| Crystal | Symmetry | Case | Theory | Remark | Result | measured |
|---|---|---|---|---|---|---|
| Ca<sub>5</sub>BaO<sub>6</sub> | C2/m | (001)-plane biaxial strain: -1.5% | DFT-PBEsol | - | cell volume per atom 14.5 A^3/atom | - |
| AgRu<sub>5</sub>MoW | Amm2 | (001)-plane biaxial strain: +2.4% | DFT-PBEsol | - | strain energy 26.12 meV atom⁻¹; direction-averaged in-plane stress σ<sub>ip</sub> (positive for tension) 12.15 GPa | - |
| YCaSe<sub>2</sub> | R-3m | - | DFT-PBEsol | - | Debye temperature from elastic constants 331.2 K | - |
| Pt<sub>2</sub>TaLi | P4/mmm | - | DFT (LDA) | - | DOS within ~0.2 eV of E<sub>F</sub> 0.528 states/eV per atom | - |
| C<sub>18</sub>H<sub>10</sub>Cl<sub>2</sub>O<sub>2</sub>S<sub>2</sub> | P-1 | [100] axis strained by -3.6%, remaining dimensions unchanged | LAK | - | theoretical direct gap E<sub>g</sub>,dir 1.453 eV | unstrained C18H10Cl2O2S2 (P-1): optical gap = 2.08 eV (295 K, optical spectroscopy) |
| WSrBa<sub>2</sub>O<sub>6</sub> | C2/m | (010)-plane biaxial strain: +1.5% | r2SCAN0 | - | theoretical band gap E<sub>g</sub> 5.33 eV | - |
| Ga2ScAlO6 | C2/m | - | DFT-PBEsol | - | theoretical band gap E<sub>g</sub> 1.81 eV | - |
| SrBaH<sub>2</sub>Br<sub>4</sub> | P1 | P1 site ordering, fraction of unlike pairs = 58% | PBE0 | doubtful: it includes the strain energy of another functional's geometry | total-energy difference E − E(ordered Pm) 4.879 meV atom⁻¹ | - |
| TiBaP<sub>2</sub> | R-3m | - | DFT-r2SCAN | - | elastic tensor component C<sub>13</sub> 54.10 GPa; elastic tensor component C<sub>33</sub> 151.0 GPa; elastic tensor component C<sub>44</sub> 57.59 GPa; Poisson's ratio (Voigt–Reuss–Hill average) 0.264; isotropic aggregate V<sub>P</sub> 5.366 km/s; isotropic aggregate V<sub>S</sub> 3.037 km/s | - |
| Co<sub>6</sub>Ti<sub>4</sub>ScMg | I4/mmm | - | PBEsol+DMFT | - | largest local d moment surviving at long times in the paramagnet 0.344 μB; instantaneous d-shell moment (maximum over sites) 1.617 μB; quasi-particle mass in units of the bare band mass 1.479 | - |
| YHBrI | P-3m1 | - | r2SCAN+D3(BJ) | - | B<sub>0</sub> 27 GPa | - |
| V2Fe2Co3 | R3m | on the lattice of Mn2Fe2Co3 | DFT-PBEsol | - | theoretical band gap E<sub>g</sub> 0.00 eV | - |